Calculated properties

## Ge7S2Se3Te2 (Cm, no. 8)
r²SCAN results
lattice parameter along the a axis: 7.647 Å
lattice parameter b: 3.970 Å
cell parameter along the c axis: 22.77 Å

## Co3Si7 (Im-3m, no. 229), silicon-site gallium (4-fold site), substituted fraction x = 1/28
r²SCAN results
lattice parameter along the a axis: 7.923 Å
mean distance between the dopant and its 4 nearest neighbours: 2.411 Å
relative change in mean atomic volume: 0.520 %

## Ba4NiSbO8 (P2/m, no. 10), barium-site strontium (site 2 of 2), substituted fraction x = 1/8
r²SCAN results
lattice parameter along the a axis: 5.739 Å
lattice parameter b: 5.738 Å
cell parameter along the c axis: 7.112 Å
mean distance between the dopant and its 9 nearest neighbours: 2.735 Å
relative change in mean atomic volume: -1.354 %

## ZrCuGa (P-6m2, no. 187), zirconium-site hafnium (site 1 of 2), substituted fraction x = 1/12
r²SCAN results
lattice parameter along the a axis: 4.160 Å
cell parameter along the c axis: 6.594 Å
mean distance between the dopant and its 14 nearest neighbours: 2.929 Å
relative change in mean atomic volume: -0.247 %

## ordered Al0.75Ga0.25N (P3m1, no. 156)
r²SCAN results
lattice parameter along the a axis: 3.125 Å
cell parameter along the c axis: 10.07 Å

## TaTi3Mo2 (P4/mmm, no. 123)
r²SCAN results
lattice parameter along the a axis: 3.197 Å
cell parameter along the c axis: 9.765 Å
density: 8.595 g/cm3
average distance from each atom to its closest neighbor: 2.738 Å
average bond length from Ti to its 8 closest atoms: 2.821 Å

## LaAu2Ge2 (I4/mmm, no. 139)
r²SCAN results
lattice parameter along the a axis: 4.468 Å
cell parameter along the c axis: 10.49 Å
lab value: a = 4.422, c = 10.45 Å (ThCr2Si2-type tetragonal, 300 K, powder XRD)

## YbPdCu4 (F-43m, no. 216), ytterbium-site calcium, substituted fraction x = 1/4
r²SCAN results
remark: doubtful
lattice parameter along the a axis: 6.997 Å
mean distance between the dopant and its 16 nearest neighbours: 2.949 Å
relative change in mean atomic volume: 0.336 %

## Sr3Ru4Sn4 (I-43m, no. 217), tin-site lead, 12.5% Pb-doped
r²SCAN results
lattice parameter along the a axis: 8.135 Å
mean distance between the dopant and its 4 nearest neighbours: 2.747 Å
relative change in mean atomic volume: 0.630 %

## UH2O4 (Cmce), N substituting for O (2-fold site), 1 in 24
GGA-PBEsol results
lattice parameter along the a axis: 4.188 Å
lattice parameter b: 10.15 Å
cell parameter along the c axis: 6.792 Å
mean distance between the dopant and its 2 nearest neighbours: 1.735 Å
relative change in mean atomic volume: -0.248 %

## TaMo3S6Se2 (P-6m2, no. 187)
r²SCAN+D3(BJ) results
lattice parameter along the a axis: 3.239 Å
cell parameter along the c axis: 24.94 Å

## Hg7SeTe6 (Cm, no. 8)
r²SCAN results
lattice parameter along the a axis: 7.985 Å
lattice parameter b: 4.608 Å
cell parameter along the c axis: 26.49 Å

## TiVWMn (F-43m, no. 216), manganese-site chromium, substituted fraction x = 1/8
r²SCAN results
lattice parameter along the a axis: 6.042 Å
mean distance between the dopant and its 8 nearest neighbours: 2.633 Å
relative change in mean atomic volume: 0.335 %

## Cd2GeAs4 (Pnma, no. 62), germanium-site lead, substituted fraction x = 1/4
r²SCAN results
lattice parameter along the a axis: 7.319 Å
lattice parameter b: 7.587 Å
cell parameter along the c axis: 12.79 Å
mean distance between the dopant and its 4 nearest neighbours: 2.696 Å
relative change in mean atomic volume: 2.262 %

## stannite Cu2HgSnSe4 (I-42m), Pd substituting for Sn, 1 in 5
r²SCAN results
lattice parameter along the a axis: 5.800 Å
cell parameter along the c axis: 11.54 Å
mean distance between the dopant and its 4 nearest neighbours: 2.468 Å
relative change in mean atomic volume: -1.712 %

## In2Ga2PAs3 (Pm)
r²SCAN results
lattice parameter along the a axis: 5.816 Å
lattice parameter b: 4.111 Å
cell parameter along the c axis: 8.287 Å